r²SCAN gives Ti4Pd4Au3 (I4/mmm) a calculated band gap E_g of 0.0 eV.

GGA-PBEsol gives Mg₃Ca₄(11-20) surface (R-3, no. 148) (14.9 Å film) an E_surf of 0.7 J/m².

HISS predicts that Pb on the Bi site in BiSc₄Te₃ (I4/mmm, no. 139) (1 in 4) has a D(E) averaged from about 0.4 eV below to about 0.4 eV above E_F of 0.489 states/eV per atom.

TM predicts that nickel monoboride(110) surface (I4₁/amd, no. 141) (5.2 Å film) has a work function φ of 5.3 eV.

r²SCAN predicts that YRu6As4 (P-6m2) has a lattice constant a of 7.126 Å and a c-axis length of 3.831 Å.

optB88-vdW gives a neutral vacancy on the Zr sublattice (site 2 of 2) in WTa₂Zr₂C₅ (Cm, no. 8) (30-atom cell, from the pure elements) (remark: doubtful: it includes the strain energy of another functional's geometry) a defect formation enthalpy ΔH_f of 6.0 eV.

HSE gives a neutral B interstitial defect in Sn₃GaZn₄Sr₂ (P-4m2, no. 115) (30-atom cell) a D(E) averaged from about 0.4 eV below to about 0.4 eV above E_F of 0.215 states/eV per atom.

DFT-LDA gives a neutral C interstitial defect in AlZnTi₂ (P4/mmm, no. 123) (32-atom cell) (remark: doubtful: the average over energy may be far from the value at the Fermi level itself, and can even change the other way) a D(E) averaged from about 0.4 eV below to about 0.4 eV above E_F of 0.864 states/eV per atom.

SG4 predicts that Cu₂HPS₄ (P1, no. 1) has a formation energy of -0.2 eV/atom.

GGA-PBEsol predicts that Al₃Ir(100) surface (Pnma, no. 62) (10.6 Å film) has an average nearest-neighbor distance of 2.496 Å, a film thickness measured between the outermost atomic centers of 9.636 Å and a separation of the closest pair of atoms of 2.443 Å.

DD-RSH-CAM gives Sb on the Se site (site 4 of 5) in Sn₄Ge₄S₃Se₅ (Pm, no. 6) (1 in 10) a calculated widest band gap in the vicinity of the Fermi level of 0.710 eV and a calculated energy gap between occupied and unoccupied states of 0.000 eV.

HSE12s gives the (010) surface of K2W2O7 (P21/c) (6.9 Å film) an EA of 2.8 eV.

r²SCAN gives Sr2LiAgTe2F2 (P-4m2) a mixing energy relative to SrLiTeF and SrAgTeF in the P4/nmm structure of -4.921 meV/atom.

HSE12 gives Ir₅VNb₄(110) surface (P4/mmm, no. 123) (8.0 Å film) a calculated band gap E_g of 0.0 eV.

MS1 predicts that Pd₂Sc₃(100) surface (P4/mbm, no. 127) (3.6 Å film) (remark: doubtful: it includes the strain energy of another functional's geometry) has an E_surf of 1.5 J/m².

MACE-MPA-0 (machine-learned potential) gives Cu₂PbO₂ (I4₁/amd, no. 141) an ω_max(Γ) of the simulation cell of 574.0 1/cm.

BEEF-vdW gives RbF₂ (I4/mmm, no. 139) (remark: doubtful: the average over energy may be far from the value at the Fermi level itself, and can even change the other way) a D(E) averaged from about 0.4 eV below to about 0.4 eV above E_F of 0.880 states/eV per atom.

GGA-PBEsol gives Pt₃CaB (P-31m, no. 162) a D(E) averaged from about 0.4 eV below to about 0.4 eV above E_F of 0.299 states/eV per atom.

DFT-LDA predicts that the (110) surface of GaAsO4 (C2221) (15.0 Å film) has an EA of 5.5 eV.

rVV10 predicts that a freestanding sheet of SnV₂HfS₈ (Pm, no. 6) (2 layers) has a magnetic moment per atom of 0.2 μB/atom.

HSE gives AgBaF₆(010) surface (C2/m, no. 12) (7.7 Å film) a calculated band gap E_g of 0.0 eV.

optB88-vdW gives In substituting for Sb in ScHfSb (P4/nmm) (1 in 8) a D(E) averaged from about 0.4 eV below to about 0.4 eV above E_F of 0.811 states/eV per atom.

DFT-LDA gives a sheet of Pd2SeS3 (Pc) (2 layers) a calculated band gap E_g of 0.2 eV.

mBEEF predicts that Se substituting for S (next to 2 Nb and 1 W) in a sheet of NbWSnS6 (1 in 30) has a D(E) averaged from about 0.4 eV below to about 0.4 eV above E_F of 0.282 states/eV per atom.

r2SCAN+D4 gives Ac₂S₂Te(11-20) surface (P-3m1, no. 164) (9.7 Å film) an E_surf of 0.8 J/m².

r²SCAN predicts that manganese aluminium boride MAB phase has a D(E) averaged from about 0.4 eV below to about 0.4 eV above E_F of 0.400 states/eV per atom, a near-E_F spin polarization of 43.06 % and a maximum site-projected spin moment of 0.533 μ_B. In experiments on it, the ordered moment is 0.71 μB (for Mn, 1.6 K, neutron powder diffraction).

r²SCAN gives H on the O site (next to 2 Mo and 2 Ni) in Mo₃Ni₂O₈ (P6₃mc, no. 186) (1 in 16) (remark: doubtful: the cells may differ in a second way, such as a distortion that only some of them made, so their differences needn't come from the stated change) a lattice constant a of 5.718 Å, a c-axis length of 10.03 Å, a mean dopant–neighbour distance over the 4 closest atoms of 1.964 Å and a per-atom volume change ΔV/V_0 of 1.391 %.

GGA-PBEsol predicts that a neutral Co antisite on the Fe site (6-fold site) in Co₂Fe (R3m, no. 160) (24-atom cell) has a D(E) averaged from about 0.4 eV below to about 0.4 eV above E_F of 1.131 states/eV per atom, a near-E_F spin polarization of -47.29 %, a total spin moment m_s of the cell of 43.7 μ_B and a maximum site-projected spin moment of 2.759 μ_B.

PET-MAD-S 1.6 (machine-learned potential) predicts that a neutral vacancy on the Ti sublattice (site 2 of 4) in AlCuTi₂ (P3m1, no. 156) (32-atom cell, from the pure elements) has a defect formation enthalpy ΔH_f of 1.2 eV.

HLE16 gives strontium zincate(010) surface (Pnma, no. 62) (5.0 Å film) an ionization potential (IP) of 5.0 eV.

r2SCAN+D3(BJ) gives a freestanding sheet of boron monoselenide (P-3m1, no. 164) (3 layers) an EA of 2.8 eV.

vdW-DF-cx gives a neutral Mo-on-Ti antisite in TiMoSe4 (Cm) (36-atom cell) a D(E) averaged from about 0.4 eV below to about 0.4 eV above E_F of 0.554 states/eV per atom.